Computed values

crystal  symmetry  case  method  remark  result  expt.
HfZrO4  I41/a  -  DFT (PBEsol)  doubtful  orientationally averaged effective hole mass (harmonic average) 1.637 mₑ  -
Ge7Si  C2/m  -  DFT (PBEsol)  -  shortest Ge–neighbor distance in the first coordination shell 2.410 Å; distance from germanium to the furthest atom in its first coordination sphere 2.466 Å  -
LaYSc2O6  R3  -  MACE-MPA-0 (machine-learned potential)  -  E_f -3.53 eV atom⁻¹  -
orthorhombic LaNO2Zr  #51  -  DFT (PBEsol)  -  E_f -2.75 eV atom⁻¹  -
trigonal Bi2GeSb2Se7  #156  -  DFT-LDA  -  cell volume per atom 25.5 A^3/atom  -
tetragonal Fe2IrNi5  #139  at a pressure of 8 GPa  SevenNet-0 (machine-learned potential)  -  cell volume per atom 11.0 A^3/atom  -
InBP2  P3m1  -  PET-OMat-S (machine-learned potential)  -  bulk modulus B 80 GPa  -
GeSe  Fm-3m  on the lattice of SnSe  DFT (PBEsol)  doubtful: the gap is so narrow that the bands may be inverted  orientationally averaged effective hole mass (harmonic average) 0.086 mₑ  -
FeCoPdNi  Pmmm  -  PBE+D2  -  net magnetization 1.40 μB/atom  Fe0.25Co0.25Ni0.25Pd0.25 (alloy, Fm-3m): saturation moment per atom = 1.458 μB (50 K, isothermal magnetization curve)
hexagonal Cs2Ge3O9Ti  #176  -1.5% equibiaxial strain in (0001)  DFT (PBE)  -  m_e* 0.88 mₑ  -
alpha-MoSi2  I4/mmm  -2% biaxial strain in the (110) plane  CHGNet 0.3.0 (machine-learned potential)  -  E_strained − E_unstrained 11.71 meV per atom; average in-plane stress (tensile positive) -6.914 GPa  -
KScTi2O6  P4/mmm  -  r2SCAN meta-GGA  doubtful  m_e* 0.62 mₑ  -
MoN  P-6m2  on the lattice of NbN  PET-OMAD-S (machine-learned potential)  without LO-TO splitting  highest-frequency Γ mode without LO–TO splitting 422 1/cm  -
rhombohedral PbTe2Zn  #166  at a pressure of 4 GPa  DFT (PBEsol)  -  mean density of states in a window of roughly ±0.2 eV centred on E_F 0.235 states/eV per atom; average band velocity magnitude at E_F 6.915 10⁵ m/s  -
rhombohedral HfSe10Zr4  #166  -  MACE-MPA-0 (machine-learned potential)  -  G_VRH 41.58 GPa; VRH-averaged elastic modulus E 106.6 GPa; elastic stiffness c11 233.3 GPa; elastic stiffness c12 51.05 GPa; elastic stiffness c13 28.32 GPa; elastic stiffness c33 107.7 GPa  -
CuGaO2  P3m1  -  DFT-LDA  doubtful: it includes the strain energy of another functional's geometry  E_f -1.25 eV atom⁻¹  -
LaLiTi2O6  P4/mmm  -  MACE-MPA-0 (machine-learned potential)  -  lowest Γ-point phonon frequency excluding acoustic modes (imaginary reported as negative) -231.1 1/cm  -
hexagonal Mg2SbTe2  #194  -  r2SCAN+D4  -  E_f -0.36 eV atom⁻¹  -
cubic Ge5N8Si  #216  +1% equibiaxial strain in (111)  HSE06@PBE  -  calculated band gap 2.89 eV  -
orthorhombic AsBa2O6V  #38  -  DFT (PBE)  doubtful: the k-mesh, or the interpolation on it, may be too coarse  net magnetization 0.07 μB/atom  -
tetragonal Si3Sn  #115  -  MS2  -  cell volume per atom 23.3 A^3/atom  -
monoclinic Hf5N7Zr2  #12  +2% equibiaxial strain in (010)  DFT (PBE)  -  cell volume per atom 12.2 A^3/atom  -
fluorite-type CoSi2  Fm-3m  -  AM05  -  mean density of states in a window of roughly ±0.2 eV centred on E_F 0.337 states/eV per atom; average band velocity magnitude at E_F 7.621 10⁵ m/s  -
orthorhombic CoF8Mg3  #65  +1% equibiaxial strain in (100)  DFT (PBEsol)  -  distance from fluorine to the furthest atom in its first coordination sphere 2.061 Å; (100) out-of-plane strain -0.423 %  -
tetragonal BrCsF  #139  -  DFT-LDA  without LO-TO splitting  highest-frequency Γ mode without LO–TO splitting 298 1/cm  -
tetragonal Ge3Sn  #115  -  DFT (PBE)  doubtful  mean density of states in a window of roughly ±0.2 eV centred on E_F 0.067 states/eV per atom  -
monoclinic As8Ga7In  #6  -  r2SCAN meta-GGA  -  E_f -0.43 eV atom⁻¹  -
orthorhombic Ni3Ru5  #25  -  AM05  doubtful: it includes the strain energy of another functional's geometry  E_f 0.13 eV atom⁻¹  -
NbSe2 (niobium(IV) selenide)  -  ultrathin sheet, ε_yy = +2.4%, other strain components zero, y in-plane and ⊥ shortest lattice vector  DFT (PBEsol)  -  mean nearest-neighbour distance 2.590 Å; vertical distance between the top and bottom atoms 3.314 Å; shortest Nb–neighbor distance in the first coordination shell 2.590 Å; distance from niobium to the furthest atom in its first coordination sphere 2.605 Å  -
orthorhombic AsGa3N2  #44  -  DFT (PBE)  doubtful: it includes the strain energy of another functional's geometry  E_f -0.15 eV atom⁻¹  -
hexagonal yttrium sesquioxide  #164  -  GW (G0W0 from PBE)  -  calculated band gap 5.84 eV  Y2O3 (Ia-3): band gap = 5.6 eV (approximate)
HgBr2  P42/nmc  -3% biaxial strain in the (001) plane  HSE06@PBE  -  calculated band gap 2.45 eV  unstrained HgBr2 (Cmc21): band gap = 3.6 eV (diffuse reflectance)